We ran LC-ωPBE on zinc tin phosphide (ZnSnP2) (space group P-4m2) and found that its calculated E_g is 5.75 eV. Measurements on ZnSnP2 (chalcopyrite, I-42d) find a band gap of 1.64 eV (photoelectrochemical measurement).